DFT results

Pb$_{2}$STe [No. 122] by hybrid DFT (HSE06) => calculated lowest direct bandgap 1.089 eV
VNbLu$_{2}$O$_{8}$ [No. 5] by CAM-B3LYP => calculated lowest direct bandgap 7.360 eV, median of the energy distribution of optical transitions 12.53 eV
Cs$_{2}$GeCl$_{3}$Br [No. 107] by DD-PBE0 (remark: doubtful: differences from other cells or methods may come from unequal k-meshes, smearings or other settings) => calculated lowest direct bandgap 2.847 eV
Al$_{5}$N$_{3}$PAs [No. 44], biaxially strained by +0.5% in the (010) plane by DFT (r2SCAN) (remark: doubtful: the gap is so narrow that the bands may be crossed or inverted) => calculated lowest direct bandgap 0.542 eV
Zr$_{2}$N$_{2}$Te [No. 71], biaxially strained by +2% in the (001) plane by SOGGA11 => calculated lowest direct bandgap 0.431 eV
Zn$_{3}$Be$_{2}$S$_{3}$Te$_{2}$ [No. 160] by DFT (r2SCAN) => calculated lowest direct bandgap 1.113 eV
Ge$_{2}$C$_{3}$ [No. 12], lattice fixed to that of Si$_{2}$C$_{3}$ by DFT (LDA) => calculated lowest direct bandgap 0.751 eV
SnPb$_{3}$S$_{4}$ [No. 25], +2.4% strain along [010], no Poisson relaxation by r2SCAN+rVV10 => calculated lowest direct bandgap 0.329 eV
W$_{3}$Se$_{2}$Te$_{4}$ [No. 156] by rev-vdW-DF2 => calculated lowest direct bandgap 0.468 eV
C$_{22}$H$_{24}$O$_{4}$ [No. 2] by r2SCAN+rVV10 (remark: doubtful: the cell isn't fully relaxed) => calculated lowest direct bandgap 2.733 eV
GaAl$_{5}$In$_{2}$Te$_{4}$S$_{4}$ [No. 8], biaxially strained by +2.4% in the (100) plane by B3LYP => calculated lowest direct bandgap 1.267 eV
CuSrSeF [No. 129] by hybrid DFT (HSE06) => calculated lowest direct bandgap 2.434 eV, harmonic mean of the directional hole effective masses 0.693 m₀; vs measured: CuSrSeF (P4/nmm): band gap = 2.8 eV (film, UV-vis-NIR optical transmission)
HgCd$_{4}$Se$_{2}$Te$_{3}$ [No. 160], +2.4% axial strain in the [11-20] direction by hybrid DFT (HSE06) => calculated lowest direct bandgap 0.670 eV, strain-induced change in total energy 2.372 meV/atom, uniaxial stress (+ tensile, − compressive) 1.031 GPa
chalcopyrite AlCuSe$_{2}$, +1% strain along [001], no Poisson relaxation by DFT (r2SCAN) => calculated lowest direct bandgap 1.470 eV; vs measured: unstrained AlCuSe2 (chalcopyrite, I-42d): band gap = 2.65 eV (110 K, direct)
ZnAg$_{2}$SiSSe$_{3}$ [No. 8] by GAM => calculated lowest direct bandgap 0.672 eV
bcc Ar by HISS => calculated lowest direct bandgap 11.06 eV; vs measured: Ar (Fm-3m): band gap = 14.2 eV (exciton series limit in absorption and reflection)
MgHg3S4 [R3m], on the lattice of MgCd3S4 by DFT (r2SCAN) => calculated lowest direct bandgap 0.377 eV
Cu2InGaS4 [I-42m], at 6 GPa by HSEsol => calculated lowest direct bandgap 1.627 eV
wurtzite MgSe, -2.25% axial strain in the [1-100] direction by DFT (LDA) => calculated lowest direct bandgap 2.425 eV; vs measured: unstrained MgSe (zincblende, F-43m): band gap = 4.0 eV
Cd$_{2}$MgSSe$_{2}$ [No. 44] by HISS+SOC => calculated lowest direct bandgap 2.516 eV
Bi$_{2}$TeO$_{6}$ [No. 64] by DFT (r2SCAN) => calculated lowest direct bandgap 2.019 eV
CuLi$_{2}$PS$_{4}$ [No. 7] by LC-ωPBE => calculated lowest direct bandgap 8.418 eV
AlTe$_{2}$ [No. 2] by HSE06+D3 => calculated lowest direct bandgap 1.008 eV, modulus of rigidity (Hill average) 9.15 GPa, E$_{Hill}$ 22.38 GPa, Poisson's ratio (Hill) 0.223
PtGeS [No. 29] by HLE17 => calculated lowest direct bandgap 0.954 eV
AgCuB$_{2}$Se$_{4}$ [No. 82], biaxially strained by +0.5% in the (001) plane by hybrid DFT (HSE06) => calculated lowest direct bandgap 2.639 eV, strain-induced change in total energy 0.281 meV/atom, half-trace of the in-plane stress tensor (compression negative) 0.513 GPa
Y$_{5}$N$_{3}$O$_{3}$ [No. 25] by evGW0@r2SCAN => calculated lowest direct bandgap 3.602 eV
ZnCa$_{2}$NSb [No. 11] by hybrid DFT (HSE06) => calculated lowest direct bandgap 1.446 eV
Zn$_{3}$PbSSe$_{3}$ [No. 25] by GLLB-SC => calculated lowest direct bandgap 2.251 eV
KTaSe2 [P63/mmc] by GW (G₀W₀@PBEsol) => calculated lowest direct bandgap 1.556 eV
TiZr$_{3}$Sr$_{4}$O$_{12}$ [No. 123], pressure: 2 GPa by DFT (r2SCAN) => calculated lowest direct bandgap 2.617 eV
orthorhombic perovskite ScYO$_{3}$, -1% axial strain in the [001] direction by evGW0@r2SCAN => calculated lowest direct bandgap 7.318 eV, median of the energy distribution of optical transitions 11.32 eV
Ca2HfTiO6 [I4/m] by GW (G₀W₀@r2SCAN) => calculated lowest direct bandgap 4.921 eV